chalcopyrite copper indium diselenide (110) (I$\bar{4}$2d, No. 122), 8.2 Å film
functional: GGA-PBEsol
calculated smallest direct gap: 0.675 eV
observed: bulk CuInSe2 (chalcopyrite, I-42d): band gap = 1.04 eV

lithium niobite (LiNbO$_{2}$)
functional: GGA-PBEsol
calculated smallest direct gap: 1.667 eV

stannic oxide (SnO$_{2}$) (P3$_{2}$21, No. 154), (0001) facet, 10.6 Å film
functional: HSE06@PBE
calculated smallest direct gap: 3.281 eV
observed: bulk SnO2 (rutile, P42/mnm): band gap = 3.7 eV (0 K)

InAlN2, (11-20) film, about 8 Å thick (on the ordered crystal's own axes), with Sc for the outermost In
functional: HSE
calculated smallest direct gap: 2.713 eV

Cd$_{2}$Pb$_{3}$SeTe$_{4}$ (11$\bar{2}$0) (R$\bar{3}$m, No. 166), 4.4 Å film
functional: GGA-PBE
calculated smallest direct gap: 1.193 eV

Zn$_{2}$SrN$_{2}$ (11$\bar{2}$0) (P$\bar{3}$m1, No. 164), 3.6 Å film
functional: HSE06@PBE
calculated smallest direct gap: 1.387 eV
observed: bulk Zn2SrN2 (P-3m1): band gap = 1.6 eV (powder)

AlGaNP (010) (Cm, No. 8), 7.0 Å film
functional: HSE06@PBE
calculated smallest direct gap: 1.809 eV

AlGa$_{4}$P$_{5}$ (100) (Imm2, No. 44), 7.8 Å film
functional: GGA-PBEsol
calculated smallest direct gap: 1.258 eV

chalcopyrite AGSe
functional: HSE06@PBE
calculated smallest direct gap: 1.123 eV
observed: band gap = 1.7 eV (optical absorption edge)

boron nitride (BN) (P$\bar{6}$m2, No. 187), two-dimensional (2D) nanosheet, 1 layer
functional: DFT-LDA
calculated smallest direct gap: 4.537 eV
observed: BN (hexagonal (layered), P63/mmc): smallest direct gap = 6.42 eV (film, 300 K, photocurrent excitation spectroscopy)

stannous oxide (SnO) (Pmn2$_{1}$, No. 31), two-dimensional (2D) nanosheet, 2 layers
functional: rVV10
calculated smallest direct gap: 2.345 eV
observed: bulk SnO (P4/nmm): smallest direct gap = 2.27 eV

PtSiS (P2$_{1}$3, No. 198)
functional: GGA-PBE
calculated smallest direct gap: 1.532 eV

InBiSe$_{3}$ (R3m, No. 160), two-dimensional (2D) nanosheet, 2 layers
functional: DFT-LDA
calculated smallest direct gap: 1.045 eV

ZnMgCl$_{4}$ (P2/m, No. 10)
functional: LDA (VWN)
calculated smallest direct gap: 4.159 eV

zinc-blende aluminium phosphide (110), 11.7 Å film
functional: TPSS
calculated smallest direct gap: 1.777 eV
observed: bulk AlP (cubic, F-43m): smallest direct gap = 3.6 eV (4.2 K, at Γ point)

hafnium orthosilicate (HfSiO$_{4}$) (F$\bar{4}$3m, No. 216)
functional: HSE06@PBE
calculated smallest direct gap: 6.349 eV

GaAl2P3 (P3m1), (11-20) surface, 3.9 Å film
functional: revPBE
calculated smallest direct gap: 2.347 eV

Sn$_{2}$MgO$_{3}$ (010) (P2$_{1}$/m, No. 11), 8.0 Å film
functional: GGA-PBEsol
calculated smallest direct gap: 1.480 eV

CdHgZnTe3 (P3m1), (11-20) surface, 9.0 Å film
functional: HSEsol
calculated smallest direct gap: 1.877 eV

LiNbO3-type magnesium metasilicate
functional: HSE06@PBE
calculated smallest direct gap: 7.071 eV
observed: MgSiO3 (enstatite, Pbca): band gap = 8.8 eV (300 K, normal-incidence specular reflectance)

corundum-type In2O3 (R-3c), (0001) surface, 9.7 Å film
functional: PBE+D3(BJ)
calculated smallest direct gap: 1.428 eV
observed: bulk In2O3 (cubic, Ia-3): band gap = 2.8 eV (direct)

Si$_{3}$C$_{2}$Ge (110) (C222$_{1}$, No. 20), 4.5 Å film
functional: PW91
remark: doubtful: the gap is so narrow that the bands may be crossed or inverted
calculated smallest direct gap: 0.127 eV

Zn$_{2}$BeSSe$_{2}$ (11$\bar{2}$0) (P3m1, No. 156), 7.6 Å film
functional: HSE
calculated smallest direct gap: 3.587 eV

In4GaAs2Sb3 (R3m), (11-20) surface, 6.7 Å film
functional: GGA-PBE
calculated smallest direct gap: 0.505 eV